According to a thermal average over PBEsol's bands (fitted to HSE06's), InGeO3 in P-31m, trigonal has an electrons' conductivity mass on HSE06's bands of 0.268 mₑ.

According to r²SCAN+rVV10, LiSi2N3 in Cmc2_1, orthorhombic has a theoretical band gap of 5.70 eV. Experimentally, it has an optical gap of 6.4 eV (the energy of exciton creation, at an unstated temperature, by diffuse reflectance).

At the r²SCAN+rVV10 level, the (010) surface of SrZnSnSe4 in Fdd2 shows a surface energy of 0.54 J/m2.

At the r²SCAN+rVV10 level, thallium sulfide (Tl3S2) in Pm, monoclinic shows a net moment of 0.00 μB/atom.

At the r²SCAN+rVV10 level, Ge2SbTe4 in C2/m, monoclinic shows a net moment of 0.00 μB/atom.

According to r2SCAN meta-GGA, lanthanum yttrium oxide (La2Y2O) in P4/mmm, tetragonal has a volume of 26.9 Å³/atom.

According to r²SCANh, thallium tin oxide (Tl2SnO3) in Pnma, orthorhombic has an energy of formation of -1.27 eV/atom.

According to r²SCAN+rVV10, hafnium nitride (Hf3N4) in Pnma, orthorhombic has a change of the mean refractive index with pressure of 1.40 10⁻³ per GPa, a largest stress-optic coefficient of 6.67 per TPa, a largest acousto-optic figure of merit for longitudinal sound of 4.41 10⁻¹⁵ s³/kg and a largest Brillouin figure n⁷p²/ρv of 529 10⁻⁹ m² s/kg.

According to DD-RSH-CAM, dysprosium gallium oxide (Dy3GaO6) in Cmc2_1, orthorhombic (remark: 4f levels left out) has a theoretical excess of the least direct gap over the band gap by DD-RSH-CAM of 0.13 eV.

At the r2SCAN meta-GGA level, the (001) facet of K3NbO8 in I-42m, tetragonal shows a surface energy of 0.37 J/m2.

At the GGA-PBEsol level, BaSr8Ca4 intermetallic in I4/m, tetragonal (wavelength: 633, thickness: 10) shows a mean absorption of a small sphere in water from 400 to 700 nm of 62.7 μm² per μm³, a mean absorption of a small sphere in water from 700 to 1350 nm of 6.1 μm² per μm³ and a mean ε2 of the transitions between bands from 800 to 2500 nm of 32.1.

At the r2SCAN meta-GGA level, potassium aluminum telluride (KAlTe2) in I4/mcm, tetragonal (gap: HSE06, wavelength: 589, thickness: 500) shows a theoretical Kane energy of the transition across the least direct gap of 0.00 eV.

According to r2SCAN meta-GGA, the (301) surface of Ti2ReB2 in P4/mbm has a surface energy of 3.64 J/m2.

At the HSE06 hybrid DFT level, InLiGe2O6 in Pbca, orthorhombic shows a theoretical least direct gap of 4.55 eV.

According to Boltzmann equation in the hybrid HSE06, zircon-type YAsO4 in I4_1/amd, tetragonal has a share of the lattice thermal conductivity that is tunnelling between modes at 300 K by the Boltzmann equation in HSE06 of 3.00 %, a ratio of the best direction's lattice thermal conductivity to the worst's at 300 K by the Boltzmann equation in HSE06 of 1.64, a lattice thermal conductivity in its worst direction at 300 K by the Boltzmann equation in HSE06 of 10.22 W/(m K), a mean width of the phonons, as a share of their frequency, at 300 K by the Boltzmann equation in HSE06 of 1.20 % and a mean lattice thermal conductivity in HSE06 at 300 K of 12.4 W/(m K).

According to HSE06 hybrid DFT, SbAs3Se6 in P21/m has a theoretical least direct gap of 1.08 eV.